Simulation summary

According to r²SCAN, Ag3Al8Cu (C222, orthorhombic) (ε_biax = +0.8% in the (001) plane) has an a-axis lattice constant of 5.174 Å, a lattice parameter b of 8.739 Å, a unit cell dimension c of 8.892 Å, a density of 4.981 g/cm³, a mean NN distance of 2.621 Å and a shortest Ag nearest-neighbour distance of 2.587 Å.

According to PBEsol, Li2Se4SnZn (I-4, tetragonal) ((001) in-plane biaxial strain of +2%, no out-of-plane cell relaxation) has a hole effective mass (harmonic mean over directions) of 0.424 m_0.

According to PBEsol, Co6NiPt (P-6m2, hexagonal) has an a-axis lattice constant of 5.031 Å, a unit cell dimension c of 4.032 Å, a density of 11.41 g/cm³, a mean NN distance of 2.446 Å, a shortest Pt nearest-neighbour distance of 2.515 Å and a maximum first-shell bond length around platinum of 2.527 Å.

At the LDA level, BiCo2Ti (Fm-3m, cubic) (remark: doubtful) shows a cell volume per atom of 13.9 A^3/atom.

At the rigid-ion Morse (force field) level, hexagonal BaO3Ti (-2% strain applied along the [1-100] axis) shows a minimum optical phonon frequency ω_min at the Γ point (imaginary modes negative) of 68.62 1/cm.

At the PBEsol level, In3Mg (Pm-3m, cubic) (remark: without LO-TO splitting) shows a top zone-centre optical mode of 165 1/cm.

At the PBEsol level, B4N3P (Cm, monoclinic) (ε_biax = -1.5% in the (001) plane) (remark: without LO-TO splitting) shows a top zone-centre optical mode of 1098 1/cm.

According to PBEsol, wurtzite MgTe (P6_3mc, hexagonal) (ε_biax = -3.6% in the (0001) plane) has a static k value of 7.8. In the lab, unstrained MgTe (β, wurtzite, P63mc) shows a static permittivity of 6.1.

According to GFN1-xTB (tight binding), BC8 Si has an aggregate shear-wave velocity VS of 4.297 km s⁻¹ and a Debye temperature from elastic constants of 521.8 K. In experiments on it, the Debye temperature is 517 K (polycrystal, calorimetric, low-temperature heat capacity). In experiments on Si (Fd-3m), the transverse speed of sound is 5.33 km/s.

According to HSE03, a sheet of CoCl2 (-0.75% uniaxial strain along a shortest lattice vector) has a conduction band minimum below the vacuum level of 4.05 eV.

According to revPBE, an ultrathin sheet of S6V2W (remark: doubtful) has an E_vac − EF of 5.84 eV.

At the PET-MAD-S 1.6+D3(BJ) (machine-learned potential) level, CdF2I2Sr (R-3m, rhombohedral) shows a cell volume per atom of 25.9 A^3/atom.